1. rhombohedral Sb2Se3 [R-3m]: SevenNet-0+D3(BJ) (machine-learned potential) energy of formation -0.31 eV per atom [experiment: Sb2Se3 (Pnma): formation enthalpy = -128.7 kJ/mol (298.15 K, weighted average of two determinations, calorimetry)]
2. L12 Pd₃Fe: DFT (PBEsol) bulk modulus 200 GPa [experiment: bulk modulus = 188 GPa (atomically ordered cubic (Cu3Au type), single crystal, high-pressure single-crystal neutron diffraction)]